Computed values

rock-salt titanium(III) nitride (space group No. 225), [110] axis strained uniaxially by -2.4% by DFT (PBE) (remark: without LO-TO splitting) -> top optical phonon 536 cm⁻¹
hexagonal molybdenum monophosphide, at 6 GPa by DFT (r2SCAN) -> resistivity at 300 K 10.2 μΩ cm
α-gallium mononitride, (11-20) biaxial strain, ε = -0.8% by DFT (PBEsol) -> lattice constant a 3.168 Å, lattice constant c 5.144 Å, density 6.179 g/cm³, mean distance to the nearest neighbour 1.938 Å, shortest distance from N to its first shell of neighbours 1.938 Å, longest distance from N to its first shell of neighbours 1.943 Å [experimental value: unstrained GaN (P63mc): density 6.1 g/cm³ (298 K); unstrained GaN (wurtzite, P63mc): a = 3.189, c = 5.186 Å (quoted experimental value)]
tantalum vanadium carbide (TaVC2) (space group No. 160) by optB88-vdW (remark: doubtful: it includes the strain energy of another functional's geometry) -> energy of formation -0.11 eV per atom